Simulation summary

ReAg2Cl6 [R-3] by r²SCAN+rVV10 (remark: without LO-TO splitting) -> highest zone-center phonon frequency 350 cm⁻¹
Fr2Ti2O5 [C2/m] by r²SCAN+U (remark: without LO-TO splitting) -> highest zone-center phonon frequency 877 cm⁻¹
Ga2MgGeN4 [I-42m] by DFT-r2SCAN (remark: without LO-TO splitting) -> highest zone-center phonon frequency 728 cm⁻¹
SnMg3Te4 [P2/c] by r²SCAN+rVV10 (remark: without LO-TO splitting) -> highest zone-center phonon frequency 239 cm⁻¹
Ca10Si3O24S3F2 [P-6] by DFT-r2SCAN (remark: has imaginary modes; without LO-TO splitting) -> highest zone-center phonon frequency 1191 cm⁻¹
MnF4 [I41/a] by r²SCAN+U (remark: without LO-TO splitting) -> highest zone-center phonon frequency 766 cm⁻¹
CaSb2F12 [C2] by r²SCAN+rVV10 (remark: without LO-TO splitting) -> highest zone-center phonon frequency 707 cm⁻¹
Ni2Y2O7 [Fd-3m] by r²SCAN+U (remark: without LO-TO splitting) -> highest zone-center phonon frequency 633 cm⁻¹
InMgSm [P-62m] by DFT-r2SCAN (remark: without LO-TO splitting) -> highest zone-center phonon frequency 262 cm⁻¹
PdInTaO6 [P42nm] by DFT-r2SCAN (remark: without LO-TO splitting) -> highest zone-center phonon frequency 802 cm⁻¹
Zr2Se3S3 [Pm] by r²SCAN+rVV10 (remark: without LO-TO splitting) -> highest zone-center phonon frequency 528 cm⁻¹
Sc4GeTe3 [Cmmm] by DFT-r2SCAN (remark: without LO-TO splitting) -> highest zone-center phonon frequency 234 cm⁻¹
C5HF4N [Pnma] by r²SCAN+rVV10 (remark: without LO-TO splitting) -> highest zone-center phonon frequency 3242 cm⁻¹
IrCuSrO6 [C2] by DFT-r2SCAN (remark: without LO-TO splitting) -> highest zone-center phonon frequency 795 cm⁻¹
TiMn2CoO6 [R3] by r²SCAN+U (remark: without LO-TO splitting) -> highest zone-center phonon frequency 668 cm⁻¹
Ag3SbSe2S2 [C2] by r²SCAN+rVV10 (remark: without LO-TO splitting) -> highest zone-center phonon frequency 340 cm⁻¹
Ag5YBa2Se6 [C2/m] by r²SCAN+rVV10 (remark: without LO-TO splitting) -> highest zone-center phonon frequency 232 cm⁻¹
SnSiO3 [R-3] by r²SCAN+rVV10 (remark: without LO-TO splitting) -> highest zone-center phonon frequency 811 cm⁻¹
Al2SrGe2 [P-3m1] by DFT-r2SCAN (remark: without LO-TO splitting) -> highest zone-center phonon frequency 309 cm⁻¹
ScPtSr2O6 [C2/m] by DFT-r2SCAN (remark: has imaginary modes; without LO-TO splitting) -> highest zone-center phonon frequency 779 cm⁻¹
InCdAsS [R3m] by r²SCAN+rVV10 (remark: without LO-TO splitting) -> highest zone-center phonon frequency 278 cm⁻¹
BiVSbO6 [C2/c] by r²SCAN+U (remark: without LO-TO splitting) -> highest zone-center phonon frequency 702 cm⁻¹
SrBiGaO5 [C2/c] by DFT-r2SCAN (remark: without LO-TO splitting) -> highest zone-center phonon frequency 726 cm⁻¹
ZrSe2 [P63mc] by r²SCAN+rVV10 (remark: without LO-TO splitting) -> highest zone-center phonon frequency 263 cm⁻¹
Y2Si4CN6 [P21/c] by DFT-r2SCAN (remark: without LO-TO splitting) -> highest zone-center phonon frequency 1019 cm⁻¹
alpha-Na2CO3 by DFT-r2SCAN (remark: has imaginary modes; without LO-TO splitting) -> highest zone-center phonon frequency 1462 cm⁻¹ [experimental value: Na2CO3 (C2/m): highest zone-centre phonon = 1425 cm⁻¹ (film, 80 K, infrared absorption)]
AlGaZnTe4 [I-4] by r²SCAN+rVV10 (remark: without LO-TO splitting) -> highest zone-center phonon frequency 317 cm⁻¹
Rh2O3(II)-type Al2O3 by DFT-r2SCAN (remark: without LO-TO splitting) -> highest zone-center phonon frequency 814 cm⁻¹ [experimental value: Al2O3 (corundum, R-3c): highest zone-centre phonon = 751 cm⁻¹ (ceramic, Raman backscattering)]
Ga2Mg [P63/mmc] by DFT-r2SCAN (remark: has imaginary modes; without LO-TO splitting) -> highest zone-center phonon frequency 225 cm⁻¹
TaTmSr2O6 [P21/c] by DFT-r2SCAN (remark: without LO-TO splitting) -> highest zone-center phonon frequency 814 cm⁻¹
TiCoSr2O6 [Fm-3m] by r²SCAN+U (remark: without LO-TO splitting) -> highest zone-center phonon frequency 792 cm⁻¹
ordered Ca2Ge0.5Si0.5 [R-3m] by DFT-r2SCAN (remark: without LO-TO splitting) -> highest zone-center phonon frequency 236 cm⁻¹